r2SCAN+rVV10 run on InVO4 [Cmcm] finished: bulk modulus = 88 GPa; vs expt.: bulk modulus 69 GPa (powder, synchrotron X-ray diffraction in a diamond-anvil cell)
r2SCAN meta-GGA run on HgBe3Te4 [P-43m] finished: formation energy = -0.34 eV/atom